Computed values

1. Hf2Ti2VN5 in R-3m, -4.5% uniaxial strain along [11-20]: PET-OMAD-S (machine-learned potential) strain energy per atom 22.26 meV/atom, applied uniaxial stress (σ > 0 for tension) -16.17 GPa
2. Pb3ZrO5 in I4/mcm: PBE0@PBE calculated min. direct gap 3.393 eV
3. MgPbSSe in #160: PBEsol a-axis lattice constant 3.982 Å, lattice parameter c 19.98 Å, crystal density 6.220 g/cm3, mean nearest-neighbour distance 2.759 Å
4. strontium titanium oxide (SrTiO₃) in #160, on the lattice of BaTiO3: HSE03 calculated energy band gap 3.62 eV; vs observed: unstrained SrTiO3 (cubic perovskite, Pm-3m): band gap = 3.1 eV
5. Y-Zr-Ni-Al compound YZr₂Ni₃Al₃ in #8: PET-OMat-S (machine-learned potential) B_0 115 GPa
6. cotunnite-type CaH₂ in #62: PBE0@PBE calculated min. direct gap 5.722 eV
7. LaScGaN3 in P3m1: PBE crystal density 6.246 g/cm3, mean nearest-neighbour distance 2.296 Å, a-axis lattice constant 3.360 Å, lattice parameter c 8.036 Å, average distance from the La site to its 6 nearest neighbors 2.516 Å
8. MgSc in Pm-3m, on the lattice of MgAg: r²SCAN calculated energy band gap 0.00 eV
9. WSSe in #164, -1% uniaxial strain along [11-20]: HSE06@PBE calculated energy band gap 1.16 eV; vs observed: WSSe (P3m1): optical gap = 1.89 eV (film, 1 layer, 4 K, reflectance contrast and photoluminescence)
10. hafnium tantalum titanium silicide (HfTaTi₂Si₄) in #47, at 12 GPa: PBEsol calculated energy band gap 0.00 eV
11. niobium molybdenum nitride (NbMoN₂) in #194: LDA crystal density 8.970 g/cm3, mean nearest-neighbour distance 2.152 Å, a-axis lattice constant 2.848 Å, lattice parameter c 11.43 Å, average distance from the Nb site to its 6 nearest neighbors 2.233 Å
12. strontium calcium titanium oxide (SrCaTi₂O₆) in #63: revPBE (remark: doubtful) hole effective mass (harmonic mean over directions) 1.498 m0
13. L21 Co₂FeAl, +1.5% uniaxial strain along [001]: CHGNet 0.3.0 (machine-learned potential) cell volume per atom 11.6 A^3/atom
14. Ir-Cu compound IrCu₃ in #65, at 12 GPa: PBEsol cell volume per atom 11.8 A^3/atom
15. Ni-Cu-Al compound NiCu₂Al in #10: PBEsol formation energy per atom -0.25 eV atom⁻¹
16. GaInAsN in #160: SCAN density of states within about 0.2 eV of the Fermi energy 0.273 states/eV per atom